First-principles data

With r2SCAN+SOC, we obtain for C4Hf3Ta in Pm-3m a ΔEf of -1.06 eV per atom.

With MN15-L, we obtain for InMg2Y3 in P4/mmm (fixed Y3Ag2In cell) a mean density of states in a window of roughly ±0.2 eV centred on EF of 0.913 states/eV per atom.

Calculations on Ga3In2N5 in Imm2 with DFT (PBEsol) yield a bulk modulus K of 162 GPa.

With hybrid DFT (HSE06), we obtain for Ni4SiY in Cmmm a mean density of states in a window of roughly ±0.2 eV centred on EF of 0.409 states/eV per atom.

With DFT (r2SCAN), we obtain for B6Mo2W in R-3m a mean density of states in a window of roughly ±0.2 eV centred on EF of 0.329 states/eV per atom.

With HSEsol+SOC, we obtain for Al2Sc in P63/mmc a mean density of states in a window of roughly ±0.4 eV centred on EF of 0.466 states/eV per atom.

With DFT (r2SCAN), we obtain for CrN2W in Pmm2 (remark: without LO-TO splitting) a maximum zone-center phonon frequency (no LO-TO splitting) of 652 cm-1.

Calculations on Cu4S3Se3Zr2 in Cm (-1.5% equibiaxial strain in (001)) with DFT (r2SCAN) yield a lowest q = 0 optical phonon frequency ν_opt (minus sign if imaginary) of 20.96 cm-1.

Calculations on In2LaPd4 in I4/mmm with hybrid DFT (HSE06) yield a calculated bandgap energy of 0.00 eV.

With hybrid DFT (HSE06), we obtain for K4P2PtS8 in P-1 a lowest q = 0 optical phonon frequency ν_opt (minus sign if imaginary) of 41.52 cm-1.

With PET-OMAD-S (machine-learned potential), we obtain for Cu4As in I4/m (+2.4% uniaxial strain along [110]) a lowest q = 0 optical phonon frequency ν_opt (minus sign if imaginary) of 107.2 cm-1.

With DFT (PBEsol), we obtain for BeS2Zn in P3m1 (under uniaxial strain of -3% in the [1-100] direction) a strain energy of 5.812 meV per atom and a longitudinal stress in uniaxial tension (+) or compression (−) of -3.502 GPa.

Measurements on Pt2V (Immm) find a volume of 14.39 Å³/atom (diffraction). Calculations on MoPt2-type Pt2V in Immm with mBEEF yield a volume per atom of 14.0 Å³ per atom.

With hybrid DFT (HSE06), we obtain for Sr3Mg2Cu2As4 in P-3m1 a unit-cell edge length a of 4.339 Å, a c lattice constant of 15.93 Å, a calculated density of 4.718 g cm⁻³ and an average nearest-neighbor distance ⟨dNN⟩ of 2.747 Å.

Calculations on Cu2Ni in P-3m1 with SG4 yield a calculated bandgap energy of 0.00 eV.

With DFT (r2SCAN), we obtain for AgZr2Al in P4/mmm (remark: without LO-TO splitting) a maximum zone-center phonon frequency (no LO-TO splitting) of 302 cm-1.